Calculated properties

CsRbPdSi2 in P3m1; DFT (PBEsol); cell length a: 5.994 angstrom; c-axis lattice parameter: 6.674 angstrom; volumetric mass density: 3.046 g/cc; ⟨dNN⟩: 2.717 angstrom
MgY2Ni4Si3 in P-4m2, (110) biaxial strain, ε = +1.5%; r2SCAN meta-GGA; cell length a: 3.992 angstrom; c-axis lattice parameter: 9.795 angstrom; volumetric mass density: 5.546 g/cc; ⟨dNN⟩: 2.467 angstrom; minimum distance from Mg to its nearest neighbors: 2.445 angstrom; longest Mg bond length in the first coordination shell: 2.445 angstrom
SrRuFeO6 in P-31c; HSE06 hybrid DFT; cell length a: 4.994 angstrom; c-axis lattice parameter: 10.85 angstrom; volumetric mass density: 4.825 g/cc; ⟨dNN⟩: 1.926 angstrom; minimum distance from Ru to its nearest neighbors: 1.930 angstrom; longest Ru bond length in the first coordination shell: 1.930 angstrom
Cu2GeTe3 in Cc; r2SCAN meta-GGA; cell length a: 7.312 angstrom; unit-cell edge length b: 12.69 angstrom; c-axis lattice parameter: 7.349 angstrom; volumetric mass density: 6.016 g/cc; ⟨dNN⟩: 2.563 angstrom; conventional unit-cell parameter β: 109.4 °; vs expt.: Cu2GeTe3 (tetragonal): density = 6.05 g/cm³
In6P4AsSb in P3m1, (0001) biaxial strain, ε = -1%; r2SCAN meta-GGA; cell length a: 4.220 angstrom; c-axis lattice parameter: 21.23 angstrom; volumetric mass density: 5.121 g/cc; ⟨dNN⟩: 2.590 angstrom; minimum distance from In to its nearest neighbors: 2.562 angstrom; longest In bond length in the first coordination shell: 2.830 angstrom
BaNiPb2 in Cmcm, uniaxial strain ∥ [100]: -1%; r2SCAN meta-GGA; cell length a: 4.905 angstrom; unit-cell edge length b: 18.97 angstrom; c-axis lattice parameter: 4.847 angstrom; volumetric mass density: 8.992 g/cc; ⟨dNN⟩: 2.871 angstrom; minimum distance from Ba to its nearest neighbors: 3.608 angstrom
fergusonite LaNbO4 in C2/c; HSE06 hybrid DFT; cell length a: 7.407 angstrom; unit-cell edge length b: 11.57 angstrom; c-axis lattice parameter: 5.243 angstrom; volumetric mass density: 5.872 g/cc; ⟨dNN⟩: 1.961 angstrom; conventional unit-cell parameter β: 131.9 °; vs expt.: a = 5.558, b = 11.529, c = 5.201 Å (monoclinic fergusonite, 300 K, I2/a setting, powder XRD, on the paper's own axes), density = 5.906 g/cm³ (monoclinic, powder, X-ray density, XRD unit cell)
AgCu2SnSe4 in I-42m; r2SCAN meta-GGA; cell length a: 5.794 angstrom; c-axis lattice parameter: 11.39 angstrom; volumetric mass density: 5.818 g/cc; ⟨dNN⟩: 2.451 angstrom
Mn2Au4Cu3 in C2/m; r2SCAN meta-GGA; cell length a: 8.643 angstrom; unit-cell edge length b: 3.950 angstrom; c-axis lattice parameter: 8.293 angstrom; volumetric mass density: 13.39 g/cc; ⟨dNN⟩: 2.684 angstrom; conventional unit-cell parameter β: 107.5 °
Cu2As2O7 in C2/m, -1.6% uniaxial strain along [001]; r2SCAN meta-GGA; cell length a: 7.198 angstrom; unit-cell edge length b: 8.290 angstrom; c-axis lattice parameter: 4.827 angstrom; volumetric mass density: 4.786 g/cc; ⟨dNN⟩: 1.728 angstrom; minimum distance from Cu to its nearest neighbors: 1.921 angstrom; vs expt.: unstrained Cu2As2O7 (monoclinic): density = 4.67 g/cm³
MnTe2 in Cmce, (001) biaxial strain, ε = +1.6%; rev-vdW-DF2; cell length a: 3.842 angstrom; unit-cell edge length b: 6.549 angstrom; c-axis lattice parameter: 12.38 angstrom; volumetric mass density: 6.613 g/cc; ⟨dNN⟩: 2.665 angstrom; minimum distance from Mn to its nearest neighbors: 2.665 angstrom; vs expt.: unstrained MnTe2 (Pa-3): density = 6.15 g/cm³ (from lattice constant)
AsP in C2/m, under 0.5 GPa pressure; r2SCAN meta-GGA; cell length a: 11.10 angstrom; unit-cell edge length b: 3.039 angstrom; c-axis lattice parameter: 5.471 angstrom; volumetric mass density: 3.925 g/cc; ⟨dNN⟩: 2.258 angstrom; mean distance between the As site and its first-shell neighbors: 2.339 angstrom
BaBiO3 in Pm-3m; r2SCAN meta-GGA; cell length a: 4.375 angstrom; volumetric mass density: 7.821 g/cc; ⟨dNN⟩: 2.368 angstrom; minimum distance from O to its nearest neighbors: 2.187 angstrom; longest O bond length in the first coordination shell: 2.187 angstrom; vs expt.: BaBiO3 (orthorhombic): density = 7.88 g/cm³
TlSe-type InGaSe2 in I4/mcm, uniaxial strain ∥ [110]: +1.6%; r2SCAN meta-GGA; cell length a: 8.161 angstrom; c-axis lattice parameter: 6.318 angstrom; volumetric mass density: 5.407 g/cc; ⟨dNN⟩: 2.614 angstrom; minimum distance from In to its nearest neighbors: 3.159 angstrom; longest In bond length in the first coordination shell: 3.466 angstrom; vs expt.: unstrained InGaSe2 (I4/mcm): a = 8.051, c = 6.317 Å (X-ray diffraction)
Mg4IrPtAl2 in P-6m2, (0001) biaxial strain, ε = +2%; r2SCAN meta-GGA; cell length a: 4.409 angstrom; c-axis lattice parameter: 8.504 angstrom; volumetric mass density: 6.247 g/cc; ⟨dNN⟩: 2.677 angstrom; minimum distance from Pt to its nearest neighbors: 2.545 angstrom; longest Pt bond length in the first coordination shell: 2.545 angstrom
Ca2MoSeO8 in I-4; HSE06 hybrid DFT; cell length a: 5.164 angstrom; c-axis lattice parameter: 11.56 angstrom; volumetric mass density: 4.127 g/cc; ⟨dNN⟩: 1.828 angstrom; minimum distance from Mo to its nearest neighbors: 1.764 angstrom; longest Mo bond length in the first coordination shell: 1.764 angstrom